First-principles data

## BaMnOsO<sub>6</sub> [P312, #149], (0001) plane strained biaxially by -4.5%, remaining dimensions unchanged
hybrid DFT (HSE06) results
remark: doubtful
maximum local spin moment: 2.474 μ_B

## paramontroseite vanadium dioxide, biaxially strained by -1.6% in the (010) plane
hybrid DFT (HSE06) results
maximum local spin moment: 0.809 μ_B

## CrAsS<sub>4</sub> [C2/m, #12], C2 starting geometry
PBEsol+SOC results
maximum local spin moment: 2.766 μ_B
magnitude of the largest atomic orbital magnetic moment: 0.021 μ_B

## Ca2VO4 [Pbam], spins alternating (010) planes
DFT (PBEsol) results
maximum local spin moment: 0.961 μ_B
energy relative to the solution obtained from ferromagnetic initial spins: 0.46 meV per V atom

## Ta<sub>2</sub>CrMn<sub>3</sub> [R-3m, #166], 120° magnetic order
DFT (PBEsol) results
maximum local spin moment: 0.011 μ_B
ΔE vs. the calculation with initially parallel spins: 11.55 meV per Mn atom

## HfZrMoTiO<sub>8</sub> [P222, #16], uniaxial [010] strain of -0.8%
r2SCAN+D3(BJ) results
maximum local spin moment: 1.195 μ_B
strain energy per atom: 0.667 meV atom⁻¹
longitudinal stress in uniaxial tension (+) or compression (−): -2.567 GPa

## Na3RuF7 [Cm], on the lattice of Ag3RuF7
TASK results
maximum local spin moment: 1.695 μ_B

## LiMnIrO<sub>6</sub> [P-31c, #163]
hybrid DFT (HSE06) results
remark: doubtful
maximum local spin moment: 2.852 μ_B

## V2W2SSe7 [P3m1]
HSE06+D3(BJ) results
maximum local spin moment: 1.238 μ_B

## Cs<sub>2</sub>PuO<sub>2</sub>Br<sub>4</sub> [C2/m, #12]
hybrid DFT (HSE06) results
maximum local spin moment: 2.332 μ_B

## NpOI [P4/nmm]
HSE06+D3(BJ) results
maximum local spin moment: 3.387 μ_B

## OsCl4 [Cmmm]
HSE06+D3 results
maximum local spin moment: 1.477 μ_B

## CdLa2MnO6 [R3], R3 order with 57% unlike pairs
hybrid DFT (HSE06) results
maximum local spin moment: 2.775 μ_B
ΔE relative to the R-3 configuration: 61.69 meV atom⁻¹

## NbVBr<sub>6</sub> [P-31m, #162]
LAK results
maximum local spin moment: 2.443 μ_B

## TiNiO<sub>3</sub> [R3c, #161]
rSCAN results
remark: not the ground state
maximum local spin moment: 1.631 μ_B
experiment: TiNiO3 (R-3): ordered moment = 2.25 μB (powder, for Ni, neutron diffraction)

## SrFeBi<sub>2</sub>O<sub>6</sub> [R3, #146], ε = +3% along [0001], all other strain components zero
B1WC results
maximum local spin moment: 4.086 μ_B

## H<sub>4</sub>FeO<sub>2</sub>Br<sub>2</sub> [C2/m, #12], up-down-up-down spin configuration
DFT (PBEsol) results
maximum local spin moment: 3.494 μ_B
energy difference E − E(ferromagnetic start): 2.985 meV per Fe atom

## TaMnCo<sub>2</sub> [P4/mmm, #123], parallel magnetic moments
DFT (LDA) results
maximum local spin moment: 1.544 μ_B

## NaFeCr<sub>2</sub>O<sub>8</sub> [C2/m, #12]
B3PW91 results
maximum local spin moment: 4.173 μ_B

## Mn<sub>2</sub>CuGe [P4/mmm, #123], up-down-up-down spin configuration
DFT (PBEsol) results
maximum local spin moment: 2.565 μ_B
ΔE vs. the calculation with initially parallel spins: 133.9 meV per Mn atom
D(E) averaged from about 0.4 eV below to about 0.4 eV above E<sub>F</sub>: 0.930 states/eV per atom

## Zr<sub>2</sub>Nb<sub>3</sub>Fe [P6<sub>3</sub>/mmc, #194]
DFT (PBE) results
maximum local spin moment: 0.030 μ_B

## Ag<sub>2</sub>Cr<sub>3</sub>TaS<sub>8</sub> [R-3m, #166], 120° magnetic order
hybrid DFT (HSE06) results
maximum local spin moment: 2.955 μ_B

## SrBiFeZrO<sub>6</sub> [R3, #146]
LDA+U results
remark: not the ground state
maximum local spin moment: 4.122 μ_B

## rhombohedral lanthanum ferrite, uniaxial [11-20] strain of +1%
hybrid DFT (HSE06) results
maximum local spin moment: 4.063 μ_B
experiment: unstrained LaFeO3 (orthorhombic perovskite, Pnma): ordered moment = 4.6 μB (for Fe)